Computed values

Crystal & Space group & Case & Functional & Result & measured \\
\hline
Mo$_{3}$Hg$_{2}$IBr$_{7}$ & No. 2 & - & r2SCAN+rVV10 & formation energy -0.6 eV per atom & - \\
B1 CdTe & - & - & r2SCAN+rVV10 & density 7.20 g/cm³; cohesive energy 2.29 eV/atom; states at Fermi level 0.43 per eV per atom & CdTe (F-43m): density = 5.86 g/cm³ (300 K); CdTe (ZnS type, F-43m): cohesive energy = 99 kcal/mol (atomization enthalpy at 298 K, thermochemical cycle) \\
Ti2Nb2Sb2N3 & P-3m1 & - & r2SCAN & computed band gap 0.0 eV & - \\
Co2Zn11 & I-43m & (110) surface & r2SCAN & work function 4.5 eV & - \\
Na$_{2}$Ba$_{2}$O$_{6}$ & No. 12 & - & derived from HSE06, and from the study of self-trapping (r2SCAN, with the carrier's self-interaction removed), with any spin-orbit correction & computed band gap, with any spin-orbit shift, less the depth of the self-trapped hole's level 1.41 eV & - \\
ordered ZnSnSb$_{0.5}$As$_{1.5}$ & No. 5 & - & r2SCAN+rVV10 & formation energy -0.2 eV per atom & - \\
CaMg7O8 & Fm-3m & (110) surface & r2SCAN & surface energy 2.7 J/m² & - \\
InAl3O6 & Pna21 & - & HSE06 & computed least direct gap 5.18 eV; computed band gap with spin-orbit coupling 5.18 eV & - \\
(010)-oriented Ag$_{2}$LiSbS$_{4}$ surface & No. 31 & - & r2SCAN+rVV10 & surface energy 0.3 J/m² & - \\
(010)-oriented Sn$_{4}$Pt$_{3}$Se$_{4}$ surface & No. 1 & - & r2SCAN+rVV10 & ionization potential 4.8 eV & - \\
Mo$_{3}$Ni$_{2}$Li$_{2}$O$_{12}$ & No. 62 & - & r2SCAN+U & net magnetic moment 0.0 μB per atom & - \\
TiLa$_{25}$ & No. 176 & - & r2SCAN & formation energy 0.0 eV per atom & - \\
BaSr$_{7}$Cu$_{4}$NO$_{32}$As$_{7}$ & No. 6 & - & r2SCAN+U & density 4.29 g/cm³; energy above competing phases 49 meV/atom & - \\
WSnO$_{4}$ & No. 52 & neutral Sn-site vacancy (V$_{Sn}$), under tin-rich conditions & r2SCAN & formation energy 3.1 eV & - \\
Hf3TiTa4Si9P3S4 & P4mm & - & r2SCAN & mean surface energy of the equilibrium shape 0.70 J/m²; share of the equilibrium shape on its main form of face 71 %; flatness of the equilibrium shape 5; elongation of the equilibrium shape 1; sphericity of the equilibrium shape 0.62; formation energy of a 5 nm particle -0.757 eV per atom & - \\
NbAlCl$_{8}$ & No. 12 & - & HSE06 & computed least direct gap 3.33 eV; computed band gap with spin-orbit coupling 3.25 eV & - \\
Rh7PdZn6Te & P4mm & (001) surface & RPBE & adsorption energy of H by RPBE -0.15 eV & - \\
Al$_{10}$Zn$_{3}$Ca$_{3}$Te$_{20}$ & No. 1 & - & r2SCAN & net magnetic moment 0.0 μB per atom & - \\
L10 NiFe & No. 123 & - & r2SCAN & formation energy -0.1 eV per atom & - \\
K4Hf3Ti9N16 & P1 & - & r2SCAN & formation energy -1.6 eV per atom & - \\
orthorhombic GaLaO$_{3}$ & - & - & r2SCAN & volume 12 Å³ per atom & volume = 11.74 Å³/atom (diffraction) \\
K3ScTe3 & C2/m & - & r2SCAN+rVV10 & mean surface energy of the equilibrium shape 0.26 J/m²; share of the equilibrium shape on its main form of face 39 %; flatness of the equilibrium shape 1.36; elongation of the equilibrium shape 1.16; sphericity of the equilibrium shape 0.89; formation energy of a 5 nm particle -1.237 eV per atom & - \\
(112)-oriented SnRu$_{2}$Y$_{2}$ surface & No. 71 & - & r2SCAN & work function 3.8 eV & - \\
Pt$_{4}$Tc & No. 166 & spin-restricted & r2SCAN & density 19.37 g/cm³; cohesive energy 5.84 eV/atom; states at Fermi level 1.37 per eV per atom & - \\